Simulation summary

crystal; symmetry; method; remark; result; experimental value
orthorhombic TlFeCl4; Pmn2_1, no. 31; DFT-PBE; -; "maximum magnetic moment on an individual atom 3.62 Bohr magnetons; μ_0M_s 0.00 T; FM stabilisation energy against the most favourable competing order -4.4 meV per magnetic atom"; -
orthorhombic NiTiO3; Imm2, no. 44; r2SCAN+U; -; "maximum magnetic moment on an individual atom 1.66 Bohr magnetons; μ_0M_s 0.00 T; FM stabilisation energy against the most favourable competing order -16.8 meV per magnetic atom"; "NiTiO3 (ilmenite, R-3): ordered moment 2.25 μB (for Ni); NiTiO3 (R-3): saturation moment per atom 0.446 μB (in a saturating field, 1.5 K, pulsed-field magnetisation)"
rhombohedral KFe3O5; R32, no. 155; PBE+U; -; "maximum magnetic moment on an individual atom 3.86 Bohr magnetons; μ_0M_s 0.00 T; FM stabilisation energy against the most favourable competing order -309 meV per magnetic atom"; -
tetragonal CuO; P4_2/mmc, no. 131; DFT-r2SCAN; -; "maximum magnetic moment on an individual atom 0.58 Bohr magnetons; μ_0M_s 0.00 T; FM stabilisation energy against the most favourable competing order -39 meV per magnetic atom"; CuO (C2/c): ordered moment 0.65 μB (for Cu)
cubic Mn2WAl; Fm-3m, no. 225; DFT-r2SCAN; -; "maximum magnetic moment on an individual atom 3.23 Bohr magnetons; μ_0M_s 1.05 T; magnitude of the spin polarization at the Fermi level 4 %"; -
cubic Mn3CBi; Pm-3m, no. 221; DFT-r2SCAN; the magnetic order is undecided; "maximum magnetic moment on an individual atom 3.30 Bohr magnetons; μ_0M_s 0.00 T; magnitude of the spin polarization at the Fermi level 0.0 %; FM stabilisation energy against the most favourable competing order -153 meV per magnetic atom"; -
tetragonal NiCrSbO6; P4_2nm, no. 102; DFT-r2SCAN; -; "maximum magnetic moment on an individual atom 1.62 Bohr magnetons; μ_0M_s 0.38 T; magnitude of the spin polarization at the Fermi level 100 %; FM stabilisation energy against the most favourable competing order 13 meV per magnetic atom"; -
CrTaV2O6; R3; r2SCAN+U; -; "maximum magnetic moment on an individual atom 2.44 Bohr magnetons; μ_0M_s 0.00 T; FM stabilisation energy against the most favourable competing order -98 meV per magnetic atom"; -
wolframite-type MnReO4; P2/c, no. 13; r2SCAN+U; -; "maximum magnetic moment on an individual atom 4.15 Bohr magnetons; μ_0M_s 0.68 T; magnitude of the spin polarization at the Fermi level 100 %"; -
tetragonal PrFeRu3Si4; I4/mmm, no. 139; DFT-r2SCAN; "4f moments left out; the magnetic order is undecided"; "maximum magnetic moment on an individual atom 0.61 Bohr magnetons; μ_0M_s 0.00 T; magnitude of the spin polarization at the Fermi level 0.0 %; FM stabilisation energy against the most favourable competing order -2.6 meV per magnetic atom"; -
orthorhombic NiFeS; Cmcm, no. 63; r2SCAN+rVV10; -; "maximum magnetic moment on an individual atom 2.97 Bohr magnetons; μ_0M_s 0.00 T; magnitude of the spin polarization at the Fermi level 0.0 %; FM stabilisation energy against the most favourable competing order -38.5 meV per magnetic atom"; -
Co3MnF12; P-1; DFT-HSE06; -; "maximum magnetic moment on an individual atom 3.24 Bohr magnetons; μ_0M_s 0.00 T"; -
rhombohedral PaNpO2F6; R-3, no. 148; DFT-r2SCAN; the magnetic order is undecided; "maximum magnetic moment on an individual atom 1.60 Bohr magnetons; μ_0M_s 0.18 T; FM stabilisation energy against the most favourable competing order 0.2 meV per magnetic atom"; -
monoclinic Mn2FeF7; C2/m, no. 12; r2SCAN+U; -; "maximum magnetic moment on an individual atom 4.11 Bohr magnetons; μ_0M_s 0.41 T; FM stabilisation energy against the most favourable competing order -77 meV per magnetic atom"; -
AgFeF5; P-1; DFT-r2SCAN; -; "maximum magnetic moment on an individual atom 3.79 Bohr magnetons; μ_0M_s 0.00 T; FM stabilisation energy against the most favourable competing order -3 meV per magnetic atom"; -
rhombohedral Co3Fe2GeO8; R3m, no. 160; r2SCAN+U; -; "maximum magnetic moment on an individual atom 3.92 Bohr magnetons; μ_0M_s 0.72 T; FM stabilisation energy against the most favourable competing order -129 meV per magnetic atom"; -
hexagonal Gd4Pt5; P-62m, no. 189; DFT-PBE; -; "maximum magnetic moment on an individual atom 6.95 Bohr magnetons; μ_0M_s 0.00 T; magnitude of the spin polarization at the Fermi level 0.0 %; FM stabilisation energy against the most favourable competing order 0.0 meV per magnetic atom"; -
hexagonal Pr5CuBi3; P6_3/mcm, no. 193; DFT-r2SCAN; "4f moments left out; the magnetic order is undecided"; "maximum magnetic moment on an individual atom 0.10 Bohr magnetons; μ_0M_s 0.05 T; magnitude of the spin polarization at the Fermi level 2 %; FM stabilisation energy against the most favourable competing order 2 meV per magnetic atom"; -
K2Mn3S4; C222; DFT-PBE; -; "maximum magnetic moment on an individual atom 3.70 Bohr magnetons; μ_0M_s 0.29 T; FM stabilisation energy against the most favourable competing order -628 meV per magnetic atom"; -
orthorhombic Be2MnO4; Cmmm, no. 65; r2SCAN+U; -; "maximum magnetic moment on an individual atom 2.55 Bohr magnetons; μ_0M_s 0.00 T; FM stabilisation energy against the most favourable competing order -19 meV per magnetic atom"; -
GdRhAs; Pnma; DFT-r2SCAN; -; "maximum magnetic moment on an individual atom 7.05 Bohr magnetons; μ_0M_s 0.00 T; magnitude of the spin polarization at the Fermi level 0.0 %; FM stabilisation energy against the most favourable competing order -3 meV per magnetic atom"; -
tetragonal MnSbO4; I4_1md, no. 109; r2SCAN+rVV10; -; "maximum magnetic moment on an individual atom 3.41 Bohr magnetons; μ_0M_s 0.71 T; magnitude of the spin polarization at the Fermi level 100 %; FM stabilisation energy against the most favourable competing order 51.9 meV per magnetic atom"; -
EuIr4Si3; P4/mmm; DFT-PBE; -; "maximum magnetic moment on an individual atom 6.56 Bohr magnetons; μ_0M_s 0.00 T; magnitude of the spin polarization at the Fermi level 0.0 %; FM stabilisation energy against the most favourable competing order -6 meV per magnetic atom"; -
monoclinic MgMnSi2O6; C2/c, no. 15; r2SCAN+U; -; "maximum magnetic moment on an individual atom 4.20 Bohr magnetons; μ_0M_s 0.00 T; FM stabilisation energy against the most favourable competing order -4 meV per magnetic atom"; -
monoclinic Li2NiFeO4; P2/c, no. 13; r2SCAN+U; -; "maximum magnetic moment on an individual atom 3.91 Bohr magnetons; μ_0M_s 0.68 T; FM stabilisation energy against the most favourable competing order 5.6 meV per magnetic atom"; -
trigonal Co7Ni; P-3m1, no. 164; DFT-r2SCAN; -; "maximum magnetic moment on an individual atom 1.94 Bohr magnetons; μ_0M_s 1.80 T; magnitude of the spin polarization at the Fermi level 61 %; FM stabilisation energy against the most favourable competing order 77 meV per magnetic atom"; -
tetragonal Gd2RhTl8; P4/mmm, no. 123; DFT-r2SCAN; -; "maximum magnetic moment on an individual atom 7.17 Bohr magnetons; μ_0M_s 0.00 T; magnitude of the spin polarization at the Fermi level 0.0 %; FM stabilisation energy against the most favourable competing order -17 meV per magnetic atom"; -
orthorhombic MnRh2; Pnma, no. 62; DFT-r2SCAN; -; "maximum magnetic moment on an individual atom 3.68 Bohr magnetons; μ_0M_s 0.00 T; magnitude of the spin polarization at the Fermi level 0.0 %; FM stabilisation energy against the most favourable competing order -203 meV per magnetic atom"; -
orthorhombic Sr2MnAs2; Ibam, no. 72; DFT-r2SCAN; -; "maximum magnetic moment on an individual atom 3.99 Bohr magnetons; μ_0M_s 0.00 T; FM stabilisation energy against the most favourable competing order -216 meV per magnetic atom"; -
rhombohedral CoNiH2; R-3m, no. 166; DFT-r2SCAN; -; "maximum magnetic moment on an individual atom 1.56 Bohr magnetons; μ_0M_s 0.62 T; magnitude of the spin polarization at the Fermi level 37 %; FM stabilisation energy against the most favourable competing order 14 meV per magnetic atom"; -
tetragonal Cu2MnI4; I-42m, no. 121; r2SCAN+U+rVV10; -; "maximum magnetic moment on an individual atom 4.50 Bohr magnetons; μ_0M_s 0.00 T; FM stabilisation energy against the most favourable competing order -1 meV per magnetic atom"; -
LiCuFeS2; P21/m; DFT-r2SCAN; -; "maximum magnetic moment on an individual atom 3.05 Bohr magnetons; μ_0M_s 0.00 T; FM stabilisation energy against the most favourable competing order -26 meV per magnetic atom"; -